Computed values

CoIrGeSi in Pmn2_1, No. 31; DFT (PBE); volume per atom 14.0 Å3/atom
NiCu7 in C2/m, No. 12, biaxially strained by -1.2% in the (001) plane; DFT (PBEsol); volume per atom 11.1 Å3/atom
HfZrN2 in P-6m2, No. 187; DFT (PBEsol); volume per atom 11.6 Å3/atom
Pb5C4Ge in R3m, at 6 GPa; DFT (LDA); volume per atom 19.0 Å3/atom
3C-SiC in F-43m; Tersoff (force field); volume per atom 10.4 Å3/atom [measured: volume = 10.35 Å³/atom (diffraction)]
Te2MoSe9 in Cmmm; DFT (PBE); volume per atom 38.2 Å3/atom
RuNiCo2 in R3m, No. 160; MACE-MPA-0 (machine-learned potential); volume per atom 11.9 Å3/atom
HfZrS4 in P-3m1, +1.5% biaxial strain in the (0001) plane; SevenNet-l3i5+D3(BJ) (machine-learned potential); volume per atom 22.3 Å3/atom
KLiHI in P4mm, No. 99, biaxially strained by +1.5% in the (100) plane; DFT (PBE); volume per atom 29.1 Å3/atom
Ge2InGa3S8 in C222, No. 21; SevenNet-0 (machine-learned potential); volume per atom 20.9 Å3/atom
YNiSi in Pnma, No. 62; DFT (PBE); volume per atom 17.1 Å3/atom
YAlSe3 in R32, No. 155, biaxially strained by -3% in the (0001) plane; MACE-MPA-0 (machine-learned potential); volume per atom 24.1 Å3/atom